PET-OMat-S (machine-learned potential) run on trigonal Ga₃B₂SbN₃As₃ [P31m], at 3 GPa finished: mean atomic volume = 15 Å^3/atom
PET-MAD-S 1.6 (machine-learned potential) run on hexagonal barium zirconium arsenide (BaZrAs₂) [P6₃/mmc], -0.5% (101̄0) biaxial strain finished: mean atomic volume = 27 Å^3/atom
SevenNet-0 (machine-learned potential) run on orthorhombic intermetallic Fe₂CoPt₂Ni₃ [Pmmm], at 16 GPa finished: mean atomic volume = 11 Å^3/atom
HSE06 run on cubic intermetallic AuRh₇ [Fm3̄m], +1.2% uniaxial deformation along [110] finished: mean atomic volume = 14 Å^3/atom
LDA run on tetragonal InHBr₂ [I4/mcm] (remark: doubtful: it relaxed to a cell whose proportions differ from the given one's by over 8%) finished: mean atomic volume = 24 Å^3/atom
HSE06 run on cubic zinc lead telluride (Zn₃PbTe₄) [P4̄3m] finished: mean atomic volume = 33 Å^3/atom
HSE06 run on tetragonal tantalum oxide (TaO₂) [I4₁/a] finished: mean atomic volume = 12 Å^3/atom [measured: volume 11.31 Å³/atom (diffraction)]
HSE06 run on tetragonal ZnRb₂GeSe₄ [I4̄2m] finished: mean atomic volume = 29 Å^3/atom
r²SCAN+D3(BJ) run on triclinic C₁₀H₆F₆N₂O₂ [P1̄], at 2 GPa finished: mean atomic volume = 9 Å^3/atom [measured: C10H6F6N2O2 (P-1) at ambient pressure: volume 10.64 Å³/atom (294 K, diffraction)]
PBEsol run on tetragonal intermetallic Fe₄Co₃Mn [I4/mmm] finished: mean atomic volume = 11 Å^3/atom
r²SCAN+rVV10 run on rhombohedral PbCd₃S₂Te₂ [R3m] finished: mean atomic volume = 31 Å^3/atom
LDA run on Mg4Sn3 [Immm], at 0.5 GPa finished: mean atomic volume = 23 Å^3/atom
PBEsol run on tetragonal intermetallic Ag₇Cu [P4/mmm], +1% (110) biaxial strain finished: mean atomic volume = 16 Å^3/atom
PET-OMat-S (machine-learned potential) run on MnCo5Ga2 [I4/mmm], +2% biaxial strain in the (110) plane finished: mean atomic volume = 12 Å^3/atom
MACE-MPA-0+D3(BJ) (machine-learned potential) run on Ag2SiO3 [P212121] finished: mean atomic volume = 14 Å^3/atom [measured: volume 13.35 Å³/atom (diffraction)]
PBEsol run on trigonal PbCaTeO₆ [P312] finished: mean atomic volume = 14 Å^3/atom
PET-OMat-S (machine-learned potential) run on Pt2NiGa [P4/mmm] finished: mean atomic volume = 14 Å^3/atom
SevenNet-l3i5 (machine-learned potential) run on MgCdS2 [Pmc21] finished: mean atomic volume = 25 Å^3/atom
r2SCAN run on orthorhombic calcium palladium phosphide (CaPdP) [Pmc2₁] finished: mean atomic volume = 20 Å^3/atom
r²SCAN+SOC run on Al3GeN [Pm-3m], at 12 GPa finished: mean atomic volume = 13 Å^3/atom
PBEsol run on orthorhombic intermetallic Mn₂Fe₂Ni₃ [Imm2] (remark: doubtful) finished: mean atomic volume = 10 Å^3/atom
r2SCAN run on Ag3In2 [P-3m1] finished: mean atomic volume = 21 Å^3/atom
PBEsol run on scheelite-type MoBaO₄ [I4₁/a] finished: mean atomic volume = 16 Å^3/atom [measured: volume 16.67 Å³/atom (298 K, diffraction)]
r2SCAN run on orthorhombic Sn [Cmcm], -1.5% (001) biaxial strain finished: mean atomic volume = 37 Å^3/atom [measured: unstrained Sn (I41/amd): volume 27.06 Å³/atom (298 K, diffraction)]
r2SCAN run on trigonal intermetallic PdNiIn₂Bi [P3m1], +0.75% (101̄0) biaxial strain finished: mean atomic volume = 21 Å^3/atom
PET-MAD-S 1.6 (machine-learned potential) run on orthorhombic ordered Sn₀.₄Ge₀.₆Se [Immm], -1.5% (001) biaxial strain finished: mean atomic volume = 24 Å^3/atom
r2SCAN run on monoclinic Sn₃MoS₅Se₃ [Cm] finished: mean atomic volume = 25 Å^3/atom
PBEsol run on triclinic Ag₄TeSe₂ [P1], -1% uniaxial deformation along [100] finished: mean atomic volume = 22 Å^3/atom
PBEsol run on cubic intermetallic RuCu₇ [Fm3̄m] finished: mean atomic volume = 12 Å^3/atom
SOGGA run on monoclinic rubidium zinc bromide (RbZn₂Br₅) [C2] finished: mean atomic volume = 31 Å^3/atom
r²SCAN+D3(BJ) run on YLuCl2Br4 [C2] finished: mean atomic volume = 33 Å^3/atom
PET-MAD-S 1.6 (machine-learned potential) run on Be3Hg2S3Te2 [I-4m2] finished: mean atomic volume = 22 Å^3/atom